Computed values

At the GGA-PBEsol level, SrLaCoO<sub>4</sub> (Cmcm) shows a net magnetic moment μ of 0.17 μB/atom. When unstrained Fe0.5Ni0.5 (alloy, Fm-3m) is measured, the saturation moment per atom is 1.56 μB (single crystal, 300 K, disordered, volume magnetization). At the RPBE level, L10 FeNi (P4/mmm) (+2% biaxial strain in the (001) plane) shows a net magnetic moment μ of 1.64 μB/atom. At the DFT-LDA level, Ru3Co (Cmmm) (remark: doubtful) shows a net magnetic moment μ of 0.63 μB/atom. According to PBEsol+U, BiFe<sub>2</sub>AlO<sub>6</sub> (R3) (shear strain of +2.4% between the [1-100] and [0001] directions) has a net magnetic moment μ of 0.00 μB/atom. When CrFeCoSi (alloy, Fm-3m) is measured, the saturation moment per atom is 0.705 μB (saturation magnetization). According to DFT-LDA, CrFeCoSi (F-43m) has a net magnetic moment μ of 0.49 μB/atom. According to GGA-PBE, NiGa<sub>2</sub>Se<sub>4</sub> (I-42m) ((001)-plane biaxial strain: +1%) has a net magnetic moment μ of 0.28 μB/atom. Measurements on Pd3Fe (Pm-3m) find a saturation moment per atom of 1.09 μB (Cu3Au type, 0 K, ordered state). According to TPSS, L12 Pd3Fe (Pm-3m) has a net magnetic moment μ of 1.09 μB/atom. At the GGA-PBEsol level, Fe<sub>2</sub>PtNi (Cmmm) shows a net magnetic moment μ of 1.65 μB/atom.